Calculated properties

cubic Tl₆NbAsSe₈ in #215 | PET-OMAD-S (machine-learned potential) | volume 29.0 Å³/atom
monoclinic PtAg₃Sn₄ in #10 | DFT (PBEsol) | volume 21.7 Å³/atom
Mo4S3Se4Te in Cm, +1.6% uniaxial strain along [010], other dimensions held | PET-MAD-S 1.6+D3(BJ) (machine-learned potential) | energy relative to the unstrained cell 2.781 meV/atom | uniaxial stress, positive in tension 2.648 GPa
trigonal GaSbBN₃ in #156 | rev-vdW-DF2 | calculated band gap 0.00 eV
Sc2InAlO6 in R3, +1% biaxial strain in the (0001) plane | HSE06 hybrid DFT | calculated band gap 5.43 eV
cubic ZnInGe in #216 | PET-OMAD-S (machine-learned potential) | volume 22.1 Å³/atom
cubic Na₂TaNbO₆ in #225 | DFT (PBEsol) | volume 12.3 Å³/atom
wurtzite indium arsenide in #186 | GFN1-xTB (tight binding) | volume 28.1 Å³/atom [measured: InAs (F-43m): volume 27.79 Å³/atom (diffraction)]
rhombohedral HfZr₂Nb₂O₁₀ in #166, +2% (0001) biaxial strain, out-of-plane dimension fixed | DFT (PBE) | calculated band gap 0.00 eV
tetragonal EuCaBi in #139 | SevenNet-0 (machine-learned potential) (remark: without LO-TO splitting) | highest zone-center phonon 139 cm-1
trigonal silver aluminum sulfide in #156, uniaxially strained by +2% along [11̄00] | AM05 | volume 18.1 Å³/atom [measured: unstrained AgAlS2 (P3m1): volume 18.14 Å³/atom (diffraction)]
Ga2NP in P-6m2, on the lattice of Al2NP | rVV10 | mean distance to the nearest neighbour 2.112 Å | mean distance from the Ga site to its 3 nearest neighbours 2.112 Å
TiNiSi2 in P4/mmm | r2SCAN meta-GGA | density of states within about 0.2 eV of the Fermi level 0.458 states/eV per atom
cubic Ba₃CaH₈ in #221 | DFT (PBE) | formation energy -0.47 eV/atom
orthorhombic Co₃Ag₃Sn₂ in #25, ε_biax = +2% in the (100) plane | DFT (PBE) | longest distance from Sn to its first shell of neighbours 3.197 Å | strain normal to the (100) plane -1.987 %
monoclinic Al₃B₄N₇ in #8, 2 GPa | r2SCAN+rVV10 | lattice constant a 7.306 Å | lattice constant b 6.192 Å | lattice constant c 7.261 Å | density 2.581 g/cm³ | mean distance to the nearest neighbour 1.516 Å | shortest distance from N to its first shell of neighbours 1.413 Å